Computed values

[HSE06 hybrid DFT] triclinic Cs2ThH2S4(110) (P-1), 6.5 Å thick: ionization potential = 5.26 eV
[DFT-LDA] tetragonal vanadium disilicide (I4/mmm), Sn_Si center, 1-in-18 replacement: DOS near E_F (about ±0.4 eV) = 0.448 states/eV per atom
[SOGGA] tetragonal Ti2Ni9Sb (P4/mmm), Pb_Sb center, 1-in-4 replacement: DOS near E_F (about ±0.4 eV) = 0.448 states/eV per atom
[r2SCAN meta-GGA] Hf2Au3, (110) film, about 7 Å thick, with Cu for the outermost Au (remark: doubtful): WF = 4.14 eV
[HSE06 hybrid DFT] tetragonal LaScGa2 (P4/mmm): DOS near E_F (about ±0.4 eV) = 0.453 states/eV per atom
[HSE06 hybrid DFT] orthorhombic perovskite SmRhO3(100), 5.7 Å thick: theoretical energy band gap = 1.50 eV
[rev-vdW-DF2] monoclinic ordered Hf0.5Zr0.5IBrCl (C2) (remark: doubtful): DOS near E_F (about ±0.4 eV) = 0.556 states/eV per atom
[DFT (PBEsol)] triclinic Cd2Zn5Te7 (P1), Bi_Te center (site 7 of 7), 1-in-14 replacement: theoretical largest spacing between adjacent energy levels near the Fermi level = 0.675 eV, theoretical energy gap between occupied and unoccupied states = 0.000 eV
[HSE06 hybrid DFT] Ta2Nb5, (0001) slab, around 13 Å thick, {111} surface in the parent cubic setting: DOS near E_F (about ±0.2 eV) = 0.950 states/eV per atom
[DFT (PBEsol)] chalcopyrite cadmium silicon diarsenide (I-42d), Nb_Cd center, 1-in-10 replacement (remark: doubtful): theoretical largest spacing between adjacent energy levels near the Fermi level = 0.433 eV [measured: undoped CdSiAs2 (I-42d): band gap = 1.55 eV]
[HSE06 hybrid DFT] rhombohedral BaCoSe2O8 (R-3): theoretical largest spacing between adjacent energy levels near the Fermi level = 4.106 eV, theoretical energy gap between occupied and unoccupied states = 4.106 eV, largest atomic spin magnetic moment = 2.719 μB
[optB88-vdW] trigonal ZrTaS2Te2 (P3m1): DOS near E_F (about ±0.4 eV) = 0.488 states/eV per atom
[DFT (PBEsol)] Gd2BiO2 (I4/mmm), (100) surface, 3.9 Å film (remark: doubtful): WF = 4.42 eV
[r2SCAN meta-GGA] orthorhombic V6Mo5Ir (Immm), Mo_V^{0} center (8-fold site), 24-atom cell, chemical potentials of the pure elements: energy of formation = 0.40 eV
[DFT (PBEsol)] rhombohedral ordered Cd0.8Hg0.2S0.2Te0.8(11-20) (R3m), 6.8 Å thick: γ_surf = 0.26 J m-2
[DFT (PBEsol)] AuSn5P4 (I4/mmm), (100) surface, 7.8 Å film: mean nearest-neighbour (NN) spacing = 2.656 angstrom, slab thickness d between the centres of the outermost atoms = 6.281 angstrom, minimum nearest-neighbour distance = 2.622 angstrom
[HSE03] In2Ga3AsSb4 (Imm2), (100) surface, 4.4 Å film: theoretical smallest direct gap = 1.198 eV
[r2SCAN meta-GGA] tetragonal CaCo2Sn2(101) (I4/mmm), 7.8 Å thick: γ_surf = 1.22 J m-2
[PET-OMAD-S (machine-learned potential)] monoclinic Sc2PdZn5 (P21/m), Hf_Sc center (10-fold site), 1-in-8 replacement: ΔE_sub = 0.49 eV
[DFT-LDA] CaPb2Br6, Se_Br center (next to 3 Pb) in a sheet, 1-in-18 replacement: cell spin magnetic moment = 1 μB, largest atomic spin magnetic moment = 0.502 μB
[vdW-DF-cx] orthorhombic ordered ZrTe0.5Se0.5 (Pmc21): E_form = -1.10 eV per atom
[DFT (PBEsol)] hexagonal ScZrSnC(11-20) (P-6m2), 8.3 Å thick: DOS near E_F (about ±0.2 eV) = 0.651 states/eV per atom
[HSEsol] BiSb2GaSe6, neutral Sb vacancy (5-fold site) in a sheet, 20-atom cell (remark: doubtful): ionization potential = 6.04 eV
[HSEsol+SOC] cubic MgTiIrGa(110) (F-43m), 10.9 Å thick: WF = 4.13 eV
[DFT (PBEsol)] tetragonal YHfZn2 (P4/mmm), Li_Zn center, 1-in-16 replacement: ΔE_sub = 0.94 eV
[HISS] ZrS2 (R-3m), sheet, 2 layers: electron affinity = 5.22 eV
[N12] tetragonal La2Pt3MnSi4 (P-4m2): net magnetization = 0.26 Bohr magnetons per atom
[HISS] orthorhombic BaScAgS2Se(110) (Cmcm), 3.8 Å thick (remark: doubtful: it includes the strain energy of another functional's geometry): γ_surf = 0.56 J m-2
[HISS] monoclinic Au6In3Sb2(001) (P21/c), 9.8 Å thick: theoretical energy band gap = 0.00 eV
[DFT (PBEsol)] monoclinic YScIn2N4 (P21/m): lowest zone-centre optic mode frequency (negative when imaginary) = 84.73 1/cm
[r2SCAN meta-GGA] trigonal PdNiSn2 (P-3m1): E_form = -0.35 eV per atom
[DFT-LDA] triclinic Rb3RhF6 (P-1), V_F^{0} center (site 1 of 3), 30-atom supercell: theoretical energy gap between occupied and unoccupied states = 0.535 eV